Benchmark for C4H4ON2S (P-1)

Volume: expt.: 10.68 Å³/atom (90 K, diffraction) | calculated: r2SCAN+rVV10 10.4 Å³/atom